Computed values

GGA-PBEsol predicts that K6Ba3P4 in R3m has a fraction of the positive thermal expansion canceled by negative-Grüneisen modes at 300 K (PBEsol) of 0.0 %. r2SCAN meta-GGA predicts that Nb2MoO3 in P4/mmm has a formation energy per atom of -1.97 eV atom⁻¹. anisotropic Eliashberg theory in PBEsol gives Hf2PS in P-6m2, #187 a superconducting transition temperature from anisotropic Eliashberg theory of 1.1 K. r2SCAN, averaged at 300 K predicts that Br4ClInSn2 in I4/mcm, #140 has an average effective mass of holes of 1.09 m_0. r2SCAN, of the electrons alone, at long wavelengths predicts that CaK2O4Zr in C2/m, #12 has a refraction index of 1.847 and a refractive index anisotropy (Δn) of 0.149. HSE06 hybrid DFT gives magnesium germanium nitride in I-42d, #122 a calculated E_g^dir of 3.96 eV. Experiment gives MgGeN2 (Pna21) a band gap of 4.28 eV (film, optical transmittance). HSE06 hybrid DFT gives Li2SiB2O6 in Fdd2 a calculated band gap E_g of 8.47 eV. r2SCAN+rVV10 with independent particles and r2SCAN+rVV10's gap, where absorption reaches 1 per μm predicts that Cd2Te3Zn in Cmc21, #36 has a photon energy at α = 1 × 10⁴ cm⁻¹ of 1.48 eV. r2SCAN meta-GGA gives IrSbZr in F-43m, #216 a total (electronic + ionic) dielectric constant of 21.1. r2SCAN+rVV10 gives BClF3Hg4 in P1, #1 a volumetric mass density of 8.01 g/cm^3, a ΔE vs. competing phases of 42 meV atom⁻¹, a cohesive energy of the solid of 2.93 eV atom⁻¹ and a DOS at the Fermi level of 0.08 per eV per atom. r2SCAN meta-GGA gives BaCd in Pm-3m, #221 a volumetric mass density of 5.45 g/cm^3, a ΔE vs. competing phases of -27 meV atom⁻¹, a cohesive energy of the solid of 1.90 eV atom⁻¹ and a DOS at the Fermi level of 0.71 per eV per atom. r2SCAN+rVV10 predicts that WO3 in Cmcm has a volumetric mass density of 6.94 g/cm^3, a ΔE vs. competing phases of 13 meV atom⁻¹ and a cohesive energy of the solid of 6.55 eV atom⁻¹. As measured, WO3 (P21/c) has a density of 7.16 g/cm³ (crystalline, approximate) and a cohesive energy of 6.3217 eV per atom (standard enthalpy of atomisation at 298 K). r2SCAN+rVV10 predicts that InPd2Te in Fm-3m, #225 has a net spin moment of 0.00 Bohr magnetons per atom. HSE06 hybrid DFT gives phosphorus oxynitride in I212121, #24 a calculated E_g^dir of 7.28 eV. r2SCAN meta-GGA gives F7GeHgRb in Cmcm, #63 a high-frequency dielectric constant of 2.11, a lowest optical phonon frequency ω_opt(Γ) of -15 cm⁻¹ and a highest Γ-point phonon frequency including LO–TO splitting of 712 cm⁻¹. DFT-LDA gives Ba3RbS4 in Pm-3m, #221 a TD-DFT reflectivity R at λ = 58.4 nm of 10.4 %, a TD-DFT reflectivity R at λ = 30.4 nm of 0.37 %, an attenuation length at a wavelength of 58.4 nm from time-dependent DFT of 8.0 nm, an attenuation length at a wavelength of 30.4 nm from time-dependent DFT of 79.5 nm and a ratio of the absorption depth at 30.4 nm to that at 58.4 nm of 10.0. r2SCAN meta-GGA predicts that Ba3ZnMoO7 in Cmcm has a volumetric mass density of 6.41 g/cm^3 and a cohesive energy of the solid of 5.39 eV atom⁻¹. r2SCAN meta-GGA gives Ca6BiAsN2 in Fm-3m (remark: without LO-TO splitting) a top zone-centre optical mode of 443 cm⁻¹. HSE06 hybrid DFT predicts that LiNa3O6Ti2 in C2/m, #12 (remark: without LO-TO splitting) has a top zone-centre optical mode of 663 cm⁻¹. r2SCAN meta-GGA gives Rb2TlIBr2 in P-3m1 a net spin moment of 0.00 Bohr magnetons per atom. vdW-DF3-opt2 predicts that Nowotny–Juza lithium zinc phosphide has a formation energy per atom of -0.58 eV atom⁻¹. Boltzmann equation in r2SCAN+rVV10, with S's mass set to 79 gives MgS in F-43m (temperature: 300, mass of: S, mass: 79.0) a coherence fraction κ_C/(κ_P + κ_C) at 300 K from r2SCAN BTE calculations with one element's mass modified of 0.0 %, a 4-phonon to total scattering rate ratio τ_4ph⁻¹/τ_tot⁻¹ for heat-carrying modes with one element's mass rescaled (phonon BTE, r2SCAN, 300 K) of 15 % and a κ-weighted median phonon MFP at 300 K with mass substitution on one element (Boltzmann transport, r2SCAN meta-GGA) of 89.4 nm. r2SCAN meta-GGA predicts that B2BeCoIr in P4/nmm, #129 has a formation energy per atom of -0.28 eV atom⁻¹. r2SCAN+rVV10 predicts that SnSb in F-43m has a formation energy per atom of 0.27 eV atom⁻¹. anisotropic Eliashberg theory in PBEsol gives LaIn3Te4 in Pm-3m a superconducting transition temperature from anisotropic Eliashberg theory of 1.7 K. r2SCAN+rVV10, for the best-conducting or the mean polarisation gives GeHg6Se in P3m1, #156 a ħω_p of the lowest plasmon (most conductive polarisation or polarisation average) of 10.93 eV. GGA-PBEsol predicts that LiPSr in Pnma, #62 has a V/N of 21.0 Å³/atom. r2SCAN meta-GGA predicts that Br3CaGa in R3c, #161 has a hole effective mass in the heaviest direction of 3.49 m_0, a DOS effective mass m_d* for holes of 1.76 m_0, an energy separation between the highest and second-highest valence bands at the VBM k-point of 0.73 eV and a smallest separation ΔE_min to the next band for near-edge hole states of 0.42 eV. r2SCAN+rVV10 gives KSbCl4 in Cmc21 a net spin moment of 0.00 Bohr magnetons per atom. r2SCAN meta-GGA predicts that ordered Cs0.5Na0.5N3 in R-3m, #166 has an ω_max(Γ) without LO-TO splitting of 2232 cm⁻¹, a wavenumber of the most intense Raman band in the 120–400 cm⁻¹ region of 167 cm⁻¹, an absolute Raman efficiency of the dominant line in the 120–400 cm⁻¹ window of 8.6 10⁻⁹ per cm and steradian, a total Raman scattering efficiency in the 120–400 cm⁻¹ range (excluding LO modes) of 8.6 10⁻⁹ per cm and steradian and an area of the most intense Raman band in the 120–400 cm⁻¹ range as a percentage of the full-spectrum area of 1 %. PET-OMAD, Reuss's bound at 300 K, on a structure that the potential relaxed and DFT didn't gives CaZn in Pm-3m a MLFF Reuss bound on the bulk modulus at T = 300 K of 34.9 GPa. r2SCAN+rVV10 gives bismuth disulfide in C2/m, #12 a total (electronic + ionic) dielectric constant of 52.9.